In experiments on unstrained MoP2 (orthorhombic Cmc21), the band gap is 0 eV (metallic, no gap). Within PBEsol, monoclinic MoP2 (C2/m, #12) (ε_biax = +1.5% in the (001) plane) is found to have a calculated band gap of 0.00 eV.
tetragonal Mg2ScAl (P4/mmm, #123) was studied in PET-OMAD-S (machine-learned potential), where its lowest optical phonon at the zone centre (negative if imaginary) equals 175.1 cm⁻¹.
Within HSE06, AgSbS (C2/m) (at 6 GPa) is found to have a volume of 21.5 Å³/atom.
Within r2SCAN+SOC, tetragonal MgSc3Pt2 (P4/mmm, #123) is found to have a volume of 19.2 Å³/atom.
Within SevenNet-0 (machine-learned potential), orthorhombic TaNbP2O10 (Amm2, #38) is found to have a volume of 14.1 Å³/atom.
Within PBEsol, tetragonal SnPbS4 (I422, #97) is found to have a density of states within about 0.4 eV of the Fermi level of 0.059 states/eV per atom and an energy of mixing from PbS2 and SnS2 in the I4/mcm structure of 2.725 meV/atom.
Within PBEsol+D3(BJ), AgInBr4 (I-4) (at 3 GPa) (remark: doubtful: it relaxed to a cell whose proportions differ from the given one's by over 8%) is found to have a volume of 26.1 Å³/atom.
rhombohedral NaLaBi2O6 (R3, #146) was studied in PBEsol, where its lowest optical phonon at the zone centre (negative if imaginary) equals 106.8 cm⁻¹.
Within HSE06, tetragonal RbKNa2Se2 (P4mm, #99) (remark: doubtful: it includes the strain energy of another functional's geometry) is found to have a formation energy of -1.20 eV/atom.
rhombohedral SrMgNBr (R-3m, #166) was studied in r2SCAN, where its mean electron effective mass equals 0.25 m_e.
GeSe2 (I-42d) (-1.5% biaxial strain in the (110) plane) was studied in r2SCAN (remark: without LO-TO splitting), where its highest zone-center phonon frequency equals 298 cm-1.
orthorhombic Hf5Mo (Cmmm, #65) was studied in HSE06, where its density of states within about 0.4 eV of the Fermi level equals 0.725 states/eV per atom.
Within SCAN+rVV10, tetragonal In3P2As (P-4m2, #115) is found to have a formation energy of -0.30 eV/atom.
rhombohedral BaGa2As2 (R-3m, #166) was studied in r2SCAN, where its formation energy equals -0.76 eV/atom.
Within PET-OMAD-S+D3(BJ) (machine-learned potential), Al4SbAs3 (P21) is found to have a shear modulus (Hill average) of 35.03 GPa, a Young's modulus (Hill average) of 89.36 GPa, a highest zone-centre vibration of the computed cell of 352.4 cm⁻¹, an energy of mixing from AlAs and AlSb in the Pa-3 structure of 13.43 meV/atom, a Poisson's ratio (Hill average) of 0.276 and a Vickers hardness (empirical estimate) of 5.289 GPa.
Within rVV10, rhombohedral Y2GeBr2 (R-3m, #166) is found to have a lowest optical phonon at the zone centre (negative if imaginary) of 74.27 cm⁻¹.
Within r2SCAN+D3(BJ), monoclinic SnBrI3 (P2_1, #4) is found to have a formation energy of -0.77 eV/atom.
Within evGW0@PBEsol, Ga2BiSbSe4Te2 (Cm) (on the lattice of In2BiSbSe4Te2) (remark: doubtful: the gap is so narrow that the bands may be crossed or inverted) is found to have a calculated band gap of 0.06 eV.
rhombohedral Ga2Al3N3P2 (R3m, #160) was studied in PET-OMAD-S (machine-learned potential) (remark: without LO-TO splitting), where its highest zone-center phonon frequency equals 708 cm-1.
tetragonal CoB (I4_1/amd, #141) was studied in LDA, where its formation energy equals -0.44 eV/atom.
tetragonal BaCu2As2 (P4/mmm, #123) (cell parameters taken from BaPd2As2) was studied in rSCAN, where its density of states within about 0.2 eV of the Fermi level equals 0.351 states/eV per atom.
In the lab, HfTiO4 (orthorhombic alpha-PbO2 type, disordered, Pbcn) shows a formation enthalpy of -2034 kJ/mol (powder, 298 K, oxide-melt solution calorimetry with tabulated oxide enthalpies). Within HSE06, tetragonal HfTiO4 (P-42_1m, #113) (remark: doubtful: it includes the strain energy of another functional's geometry) is found to have a formation energy of -3.38 eV/atom.
tetragonal GaAl4Sb5 (I-4, #82) was studied in MACE-MPA-0 (machine-learned potential), where its volume equals 29.9 Å³/atom.
Within MACE-MPA-0 (machine-learned potential), trigonal Mn2Hg2SeTe3 (P3m1, #156) (remark: not the ground state) is found to have an elastic constant C44 of 11.40 GPa, a Poisson's ratio (Hill average) of 0.355, a longitudinal speed of sound in a polycrystal of 3.065 km/s, a transverse speed of sound in a polycrystal of 1.453 km/s and an elastic Debye temperature of 150.6 K.
Within MACE-MPA-0 (machine-learned potential), tetragonal CdZnSn2As4 (I-4, #82) (pressurized to 3 GPa) is found to have a lowest optical phonon at the zone centre (negative if imaginary) of 40.32 cm⁻¹.
Ti2Ni2Cu2InAl (P-4m2) was studied in PET-OMat-S (machine-learned potential), where its shear modulus (Hill average) equals 54.85 GPa, its Young's modulus (Hill average) equals 145.3 GPa, its elastic constant C11 equals 234.4 GPa, its elastic constant C12 equals 61.49 GPa, its elastic constant C13 equals 118.7 GPa and its elastic constant C33 equals 179.2 GPa.
In the lab, unstrained LaNbO4 (C2/c) shows a volume of 13.95 Å³/atom (diffraction). Within PBEsol, monoclinic LaNbO4 (ε_[001] = +1.6%, uniaxial) is found to have a volume of 13.7 Å³/atom.
In experiments on SrZn2P2 (P-3m1), the smallest direct gap is 1.89 eV (powder, diffuse reflectance). trigonal SrZn2P2 (P-3m1, #164) was studied in HSE06@PBE, where its calculated smallest direct gap equals 1.777 eV.
Within MS0, tetragonal Li2RaGeSe4 (I-42m, #121) is found to have a formation energy of -1.24 eV/atom.
Within HSE06+BSE, rhombohedral BaSc2HfO6 (R3, #146) is found to have a binding energy of the lowest direct exciton of 0.772 eV, an energy of the lowest bright exciton of 5.240 eV and a refractive index at 589 nm with excitons of 2.218.
cubic YCu2Sn (Fm-3m, #225) was studied in PET-MAD-S 1.6 (machine-learned potential), where its formation energy equals -0.39 eV/atom.
Experimentally, V3Pb (Pm-3n) has a volume of 15.04 Å³/atom (diffraction). A15 V3Pb was studied in BLYP, where its volume equals 16.6 Å³/atom.